First-principles data

According to r2SCAN+rVV10, WBSe (R-3m) has an average volume per atom of 14.3 Å³ per atom.
At the HSE06+D3 level, As2Te2Se (R-3m) shows an average volume per atom of 24.7 Å³ per atom.
According to r²SCAN, La4Ge3 (I-43d) has an average volume per atom of 29.6 Å³ per atom.
At the r2SCAN+rVV10 level, Y4AsSe3 (I4/mmm) shows an average volume per atom of 23.9 Å³ per atom.
At the rev-vdW-DF2 level, Y3C (C2/m) shows an average volume per atom of 24.9 Å³ per atom.
According to r2SCAN+rVV10, Ruddlesden-Popper Ba2SnO4 has an average volume per atom of 16.3 Å³ per atom. In the lab, it shows a volume of 16.17 Å³/atom (diffraction).
At the r²SCAN level, Hf8BC7 (Fm-3m) (without spin polarization) shows an average volume per atom of 12.7 Å³ per atom.
At the r2SCAN+rVV10 level, KNa5P2 (Immm) shows an average volume per atom of 28.6 Å³ per atom.
At the r²SCAN level, Tb3NbO7 (C222_1) shows an average volume per atom of 13.4 Å³ per atom.
At the r²SCAN level, WReB (Fmmm) shows an average volume per atom of 11.9 Å³ per atom.
According to HSE06, FeVSbO6 (P42nm) has an average volume per atom of 10.5 Å³ per atom.
At the r2SCAN+rVV10 level, CsRb2Sb2Cl9 (P-3m1) shows an average volume per atom of 31.1 Å³ per atom.
At the r²SCAN level, ThPd5Al2 (I4/mmm) shows an average volume per atom of 16.4 Å³ per atom.
At the r2SCAN+rVV10 level, SmPdGa3 (I-4m2) shows an average volume per atom of 18.4 Å³ per atom.
According to B3LYP, cubic PbZrO3 has an average volume per atom of 14.7 Å³ per atom. In the lab, PbZrO3 (Pbam) shows a volume of 14.27 Å³/atom (100 K, diffraction).
According to r2SCAN+U, RbCrUO6 (P2_1/c) has an average volume per atom of 16.3 Å³ per atom. Measurements on it find a volume of 16.04 Å³/atom (293 K, diffraction).
At the r²SCAN level, Dy4Hg (R-3m) shows an average volume per atom of 28.6 Å³ per atom.
According to r²SCAN, Zr3WC4 (Pm-3m) has an average volume per atom of 12.2 Å³ per atom.
At the GGA-PBEsol level, MgAuZn2 (I4/mmm) shows an average volume per atom of 15.5 Å³ per atom.
According to r²SCAN, PdTe5 (P-3m1) has an average volume per atom of 28.7 Å³ per atom.
At the r²SCAN level, PbThV2O8 (I-4m2) shows an average volume per atom of 15.1 Å³ per atom.
At the r2SCAN+rVV10 level, BiPdS (P2_13) shows an average volume per atom of 21.0 Å³ per atom.
According to HSE06, SrCa3O4 (Pm-3m) has an average volume per atom of 14.7 Å³ per atom.
At the r²SCAN level, Zr5BN4 (R-3m) shows an average volume per atom of 12.6 Å³ per atom.